Crystal  Symmetry  System  Theory  Remark  Vacuum work function [eV]  experiment
tantalum monoboride  -  (110) slab, ~11 Å thick, outermost Ta replaced by Nb  DFT-PBEsol  -  4.24  -
TaSe2  -  neutral Se vacancy in a sheet, 36-atom cell  DFT (r2SCAN)  doubtful  4.97  -
HfTiN2  P4/mmm  (110) surface, 4.4 Å film  DFT-PBE  -  2.47  -
Ti2Mo2CN  I-4m2  (100) surface, 4.2 Å film  DFT-PBEsol  -  3.98  -
NiSi2P3  Imm2  (0 1 0) face, 11.1 Å slab  DFT (r2SCAN)  -  5.72  -
Sc2Al  -  (11-20) slab, ~7 Å thick, outermost Sc replaced by Mg  DFT-PBE  -  3.95  -
B1 hafnium nitride  -  (0 0 1) face, 9.1 Å slab  DFT-PBE  -  2.27  HfN (Fm-3m): work function 3.7 eV
2H graphite (carbon)  -  freestanding sheet, 3-layer  DFT (LDA)  -  4.67  C (P63/mmc): work function 4.8 eV (film, 7 layers, Kelvin probe force microscopy in ultra-high vacuum)
La2CdSi  Amm2  (010) surface, 6.8 Å film  DFT (LDA)  -  3.23  -
Hf2ZrMoPb2  Immm  (0 0 1) face, 15.1 Å slab  DFT-PBEsol  -  4.09  -
PtSeTe  P3m1  (11-20) face, 5.9 Å slab  DFT-PBEsol  -  5.13  -
C54 TiSi2  Fddd  (100) surface, 4.8 Å film  PW91  -  3.93  TiSi2 (Fddd): work function 4.1 eV